formula  symmetry  system  functional  remark  ΔHf [eV/atom]  experimental value
Al3InSb3N  R3m  -  LDA  -  -0.1  -
copper tin oxide (CuSnO2)  No. 99  sheet, 1 ML  MACE-MPA-0 (machine-learned potential)  doubtful: it includes the strain energy of another functional's geometry  -1.0  -
SnGeSi  No. 44  -  PBEsol  -  0.1  -
Sb2S3  No. 12  sheet, 1 ML  PET-OMat-S+D3(BJ) (machine-learned potential)  -  -0.3  -
In4SbAs3  P-43m  -  PET-OMAD-S (machine-learned potential)  -  -0.2  -
LaIn3 intermetallic  No. 221  -  PBE+D3(BJ)  doubtful: it includes the strain energy of another functional's geometry  -0.5  formation enthalpy = -49.94 kcal/mol, or -0.5414 eV/atom (AuCu3 type, 298 K, DTA)
2H-TaS2  -  -  PET-OMAD-S (machine-learned potential)  doubtful: it includes the strain energy of another functional's geometry  -1.1  formation enthalpy = -354 kJ/mol, or -1.223 eV/atom (powder, Kubaschewski's thermochemical tables)
CsTlI2Br  No. 123  -  MACE-MPA-0 (machine-learned potential)  -  -1.1  -
KIn2Ga2 intermetallic  No. 139  -  PBE  doubtful: it includes the strain energy of another functional's geometry  -0.1  -
Ti2MoReS8  Pmm2  -  PET-MAD-S 1.6 (machine-learned potential)  doubtful: it includes the strain energy of another functional's geometry  -1.1  -
Be3HgS2Se2  R3m  -  PET-OMAD-S (machine-learned potential)  -  -0.7  -
Cd2SSe  No. 123  -  LDA  doubtful: it includes the strain energy of another functional's geometry  -0.5  -
sodium lithium tantalum oxide (NaLiTa2O6)  No. 65  -  MACE-MPA-0 (machine-learned potential)  -  -2.8  -
iron titanium sulfide (FeTi2S4)  No. 12  -  PBE  -  -1.2  -
ZrTiGe2Si2  No. 5  -  PBEsol  -  -0.6  -
Hf4CN3  No. 221  -  PBE  doubtful: it includes the strain energy of another functional's geometry  -1.5  -
ruthenium palladium aluminum iodide (RuPd4AlI2)  No. 139  sheet, 1 ML  LDA  doubtful: it includes the strain energy of another functional's geometry  -0.4  -
Al6Te3Se2S  -  sheet  r2SCAN  -  -0.6  -
Mg2Bi3SbO12  Cmm2  -  PBEsol  -  -1.4  -
Bi2SSeTe  No. 160  sheet, 1 ML  r2SCAN+SOC  doubtful: it includes the strain energy of another functional's geometry  -0.3  -
chromium tantalum selenide (CrTaSe4)  No. 31  -  PBE  doubtful: it includes the strain energy of another functional's geometry  -0.7  -
Mo4SSeTe6  Pm  sheet, 1 layer  PET-MAD-S 1.6 (machine-learned potential)  doubtful: it includes the strain energy of another functional's geometry  -0.4  -
scandium aluminum gallium nitride (Sc2Al3GaN6)  No. 8  -  PW91  doubtful: it includes the strain energy of another functional's geometry  -1.2  -
Janus SnSSe  No. 156  -  r2SCAN+D3(BJ)  doubtful: it includes the strain energy of another functional's geometry  -0.5  -
W2Se3Te  No. 12  -  PET-OMat-S (machine-learned potential)  doubtful: it includes the strain energy of another functional's geometry  -0.4  -
Si2CSn  No. 8  -  PBE  doubtful: it includes the strain energy of another functional's geometry  0.5  -
tetragonal BaSnF4  -  -  PBEsol+D3  doubtful: it includes the strain energy of another functional's geometry  -3.1  -
TaNbWRu9 intermetallic  No. 156  -  PET-OMat-S (machine-learned potential)  -  -0.1  -
alumotantite (AlTaO4)  -  -  PBEsol  -  -3.0  -
MnP-type WP  No. 62  -  PBEsol  -  -0.5  -
theta-Al2O3  -  -  MACE-MPA-0 (machine-learned potential)  -  -3.2  Al2O3 (rhombohedral, R-3c): formation enthalpy = -3.4735 eV/atom (298 K)
TiHfCN  No. 160  -  PBEsol  doubtful: it includes the strain energy of another functional's geometry  -1.6  -